Computed values

According to HSE06, a neutral Mn vacancy (site 1 of 2) in YMnGeO5 (P-1) (32-atom cell) has a computed largest spacing between adjacent energy levels near the Fermi level of 2.227 eV, a computed E_LUMO − E_HOMO of 2.227 eV, a net spin magnetisation per cell of 3 μB and a maximum atom-resolved spin moment of 2.668 μB.
At the HISS level, a free-standing 2D crystal of BiSb2GaSe6 shows a computed largest spacing between adjacent energy levels near the Fermi level of 1.306 eV and a computed E_LUMO − E_HOMO of 1.306 eV.
At the r²SCAN level, V_O (q = 0) (next to 1 Ge and 2 Si) in GeSiO4 (P-421m) (cell size N_atoms = 24) shows a computed largest spacing between adjacent energy levels near the Fermi level of 3.067 eV and a computed E_LUMO − E_HOMO of 3.067 eV.
According to r2SCAN+D3(BJ)-ATM+SOC, Mg2Ge2PAs3 (C2) has a computed largest spacing between adjacent energy levels near the Fermi level of 1.424 eV and a computed E_LUMO − E_HOMO of 1.424 eV.
According to CAM-B3LYP, Lu_Bi in GeBi2Te4 (R-3m) (on 1 of 8 sublattice sites) (remark: doubtful: the result may have an error that comes from the set-up or the analysis) has a computed largest spacing between adjacent energy levels near the Fermi level of 3.124 eV and a computed E_LUMO − E_HOMO of 3.124 eV. As measured, undoped GeBi2Te4 (R-3m) has a band gap of 0.18 eV.
According to HSE06+D3(BJ), V_Hf (q = 0) in HfAt4 (P-1) (cell size N_atoms = 30) has a computed largest spacing between adjacent energy levels near the Fermi level of 1.370 eV and a computed E_LUMO − E_HOMO of 1.370 eV.
According to DD-RSH-CAM, a neutral O vacancy in RbMgBO3 (P213) (24-atom cell) has a computed largest spacing between adjacent energy levels near the Fermi level of 5.675 eV and a computed E_LUMO − E_HOMO of 5.675 eV.
At the HSE06 level, V_Zr (q = 0) in HfZr2Pt4Sb4 (I-42m) (cell size N_atoms = 33) shows a computed largest spacing between adjacent energy levels near the Fermi level of 0.618 eV and a computed E_LUMO − E_HOMO of 0.000 eV.
According to HSE06, Re_Fe in Be4FeSi (F-43m) (x_Re = 25%) has a computed largest spacing between adjacent energy levels near the Fermi level of 0.606 eV and a computed E_LUMO − E_HOMO of 0.000 eV.
At the r²SCAN level, NaAuS2O8 (P21/c) (remark: doubtful) shows a computed largest spacing between adjacent energy levels near the Fermi level of 3.175 eV.
At the evGW0@r2SCAN level, Ru_Sn in Cu2ZnSnS4 (I-42m) (on 1 of 4 sublattice sites) shows a computed largest spacing between adjacent energy levels near the Fermi level of 0.490 eV and a computed E_LUMO − E_HOMO of 0.490 eV.
According to DD-r2SCANH, V_Al (q = 0) (site 2 of 4) in Sc3InAl4N8 (Cm) (cell size N_atoms = 32) (remark: doubtful: the moment doesn't fit the electron count, so bands are partly filled on this k-mesh) has a computed largest spacing between adjacent energy levels near the Fermi level of 0.957 eV, a computed E_LUMO − E_HOMO of 0.000 eV, a net spin magnetisation per cell of 1.5 μB and a maximum atom-resolved spin moment of 0.535 μB.
At the HSE06 level, V_Ge (q = 0) in Cu2ZnGeS2Se2 (Fmm2) (cell size N_atoms = 32) (remark: doubtful: the run may have ended in a false, metastable or unconverged electronic or spin state) shows a computed largest spacing between adjacent energy levels near the Fermi level of 0.884 eV and a computed E_LUMO − E_HOMO of 0.000 eV. When Cu2ZnGeS2Se2 (alloy, I-4) is measured, the band gap is 1.69 eV (film, external quantum efficiency edge).
At the PBE0 level, Ga8PAs4Sb3 (Cm) shows a computed largest spacing between adjacent energy levels near the Fermi level of 1.349 eV and a computed E_LUMO − E_HOMO of 1.349 eV.
According to PBEsol+D3, BGe5N8 (P1) (far pair) (remark: doubtful: the moment doesn't fit the electron count, so bands are partly filled on this k-mesh) has a computed largest spacing between adjacent energy levels near the Fermi level of 2.763 eV and a computed E_LUMO − E_HOMO of 0.000 eV.
According to PBEsol, a neutral vanadium-on-silver antisite defect in K2AgVS4 (C2/c) (cell size N_atoms = 32) (remark: doubtful: it relaxed to a cell whose proportions differ from the given one's by over 8%) has a computed largest spacing between adjacent energy levels near the Fermi level of 0.711 eV and a computed E_LUMO − E_HOMO of 0.453 eV.
At the LDA level, Te_Br in CuAs7PS7Br (P21/c) (on 1 of 4 sublattice sites) shows a computed largest spacing between adjacent energy levels near the Fermi level of 0.998 eV and a computed E_LUMO − E_HOMO of 0.000 eV.
At the r2SCAN+rVV10 level, Y_Sc (q = 0) (site 2 of 2) in Y2Sc4InN7 (C2/m) (cell size N_atoms = 42) shows a computed largest spacing between adjacent energy levels near the Fermi level of 0.871 eV and a computed E_LUMO − E_HOMO of 0.871 eV.
According to HSE06, Br substituting for Fe in LiLa2FeO6 (R-3) (1 in 4) (remark: not the ground state) has a computed largest spacing between adjacent energy levels near the Fermi level of 1.416 eV, a computed E_LUMO − E_HOMO of 1.416 eV, a net spin magnetisation per cell of 9 μB and a maximum atom-resolved spin moment of 2.751 μB.
According to HSE06, K_Cs (site 1 of 3) in Cs3RbAg2Bi2 (Pm) (x_K = 8.33%) has a computed largest spacing between adjacent energy levels near the Fermi level of 1.216 eV and a computed E_LUMO − E_HOMO of 1.216 eV.
At the HSE06@PBE level, P_O in HfGeO4 (C2/c) (on 1 of 16 sublattice sites) shows a computed largest spacing between adjacent energy levels near the Fermi level of 1.969 eV, a computed E_LUMO − E_HOMO of 1.667 eV, a net spin magnetisation per cell of 1 μB and a maximum atom-resolved spin moment of 0.241 μB.
According to HISS, MgHgZnS3 (P3m1) has a computed largest spacing between adjacent energy levels near the Fermi level of 2.332 eV and a computed E_LUMO − E_HOMO of 2.332 eV.
At the HSE06 level, Rb_Ba (12-fold site) in Ba3Mg2Cu2Sb4 (P-3m1) (on 1 of 12 sublattice sites) shows a computed largest spacing between adjacent energy levels near the Fermi level of 0.636 eV and a computed E_LUMO − E_HOMO of 0.000 eV.
According to LC-ωPBE, Ga4NP3 (R3m) has a computed largest spacing between adjacent energy levels near the Fermi level of 4.875 eV and a computed E_LUMO − E_HOMO of 4.875 eV.